{"compound": "Sr4AgTe5", "space_group": "P3m1", "method": "DFT-r2SCAN", "bulk elastic modulus [GPa]": 34}
{"compound": "Be2SnSiAs4", "space_group": "Pc", "method": "r2SCAN+rVV10", "shear modulus [GPa]": 53, "modulus of elasticity [GPa]": 130}
{"compound": "Ca7BeMn8Te8O48", "space_group": "P1", "method": "r2SCAN+U", "shear modulus [GPa]": 58, "modulus of elasticity [GPa]": 148}
{"compound": "Bi7Ni4AsO24", "space_group": "P2/c", "method": "DFT-HSE06", "ρ_calc [g/cm³]": 8.27, "energy relative to the most stable decomposition products [meV atom⁻¹]": 108}
{"compound": "MgInAsTe", "space_group": "R3m", "method": "DFT-r2SCAN", "bulk elastic modulus [GPa]": 46}
{"compound": "MnReAsO7", "space_group": "P-3", "method": "r2SCAN+U+rVV10", "shear modulus [GPa]": 37, "modulus of elasticity [GPa]": 94}
{"compound": "Cs2NH2", "space_group": "C2", "method": "r2SCAN+rVV10", "V/N [Å^3/atom]": 37.5}
{"compound": "NaYZn(SO4)3", "space_group": "R3c", "method": "PBEsol, at the ground state's structure", "estimated depth of the Ce³⁺ 5d level below the conduction band edge [eV]": 0.42}
{"compound": "AgOs2S2Cl", "space_group": "I4/mmm", "method": "DFT-r2SCAN", "magnetic moment per atom [μB per atom]": 0.00}
{"compound": "Cs3Cu2Br5", "space_group": "Pnma", "method": "r2SCAN+rVV10", "V/N [Å^3/atom]": 34.6, "lab value": "volume 35.68 Å³/atom (diffraction)"}
{"compound": "Li3Ta2VO6", "space_group": "Cmcm", "method": "DFT-r2SCAN", "magnetic moment per atom [μB per atom]": 0.00}
{"compound": "KBa3CaB3N6", "space_group": "R-3m", "method": "DFT-HSE06", "theoretical smallest valence-to-conduction band separation at the same k-point [eV]": 3.68, "theoretical Eg^SOC [eV]": 3.50, "ρ_calc [g/cm³]": 4.15, "energy relative to the most stable decomposition products [meV atom⁻¹]": -3}
{"compound": "Mg3Mo2F12", "space_group": "P-42_1m", "method": "DFT-r2SCAN", "V/N [Å^3/atom]": 12.4}
{"compound": "Pt2AuAl", "space_group": "P4/mbm", "method": "DFT-r2SCAN", "bulk elastic modulus [GPa]": 201}
{"compound": "Ho15Ga29Sb", "space_group": "Cm", "system": "(11-1)-oriented surface", "method": "DFT-r2SCAN", "surface energy per unit area [J/m²]": 1.16}
{"compound": "CaAs2O6", "space_group": "P-31m", "method": "DFT-HSE06", "V/N [Å^3/atom]": 11.5}
{"compound": "Ag6Re2O8TeSe", "space_group": "P2_1", "method": "HSEsol", "V/N [Å^3/atom]": 19.5}
{"compound": "ordered In0.5Al0.5Sb", "space_group": "Pna2_1", "system": "interstitial H atom", "method": "the study of a defect (r2SCAN+rVV10, against HSE06's band edges)", "ΔHf of the defect at EF = E_VBM + Eg/2 in its most favorable growth limit [eV]": 1.65}
{"compound": "MnAs (manganese arsenide)", "space_group": "Fm-3m", "system": "elements: metals", "method": "DFT-r2SCAN", "minimum site-exchange energy of two unlike atoms [eV]": 3.59}
{"compound": "TlIn3P4S16", "space_group": "P-4", "method": "HSE06+D3", "V/N [Å^3/atom]": 23.2}
{"compound": "ErCo3Si2", "space_group": "P6_3/mmc", "method": "DFT-r2SCAN", "remark": "4f levels left out", "theoretical energy gap [eV]": 0.00}
{"compound": "Rb2BeH4", "space_group": "Pnma", "method": "r2SCANh", "V/N [Å^3/atom]": 16.5}
{"compound": "Ca2Bi2O7", "space_group": "P3_121", "method": "DFT-r2SCAN", "V/N [Å^3/atom]": 14.1}
{"compound": "ordered Sc2In0.5Ga0.5", "space_group": "P-6m2", "method": "DFT-r2SCAN", "V/N [Å^3/atom]": 21.7}
{"compound": "Mg10ZnO10(OH)F", "space_group": "R-3m", "method": "r2SCAN+rVV10", "smallest separation ΔE_min to the next band for near-edge hole states [eV]": 0.00, "mh* along the lightest direction [m_e]": 2.26, "energy separation between the VBM and the opposite-spin valence band edge [eV]": 0.00, "splitting between the top two valence bands at the VBM [eV]": 0.00}
{"compound": "TiV2ZnC2", "space_group": "P-6m2", "system": "(0001) surface", "method": "DFT-r2SCAN", "surface energy per unit area [J/m²]": 1.78}
{"compound": "Y3Ga2", "space_group": "P4/mbm", "method": "DFT-r2SCAN", "formation energy per atom [eV per atom]": -0.62}
{"compound": "RhZr2Te6", "space_group": "P-3m1", "method": "DFT-r2SCAN", "V/N [Å^3/atom]": 29.7}
{"compound": "Ba6Mg2MnSnMo2O18", "space_group": "Immm", "method": "DFT-r2SCAN", "V/N [Å^3/atom]": 13.2}
{"compound": "BaCd2Te3", "space_group": "Pmn2_1", "method": "DFT-HSE06", "theoretical energy gap [eV]": 1.83}
{"compound": "La3P2N", "space_group": "Pnma", "method": "the study of doping limits (r2SCAN, against HSE06's band edges)", "p-type Fermi level limit above Ev [eV]": 0.31, "n-type doping limit below the CBM [eV]": -1.20}
{"compound": "V3Ni10Cu5Pb2", "space_group": "Pmm2", "method": "DFT-r2SCAN", "ρ_calc [g/cm³]": 9.30, "energy relative to the most stable decomposition products [meV atom⁻¹]": 58, "atomisation energy per atom [eV per atom]": 4.36, "N(EF) [per eV per atom]": 0.57}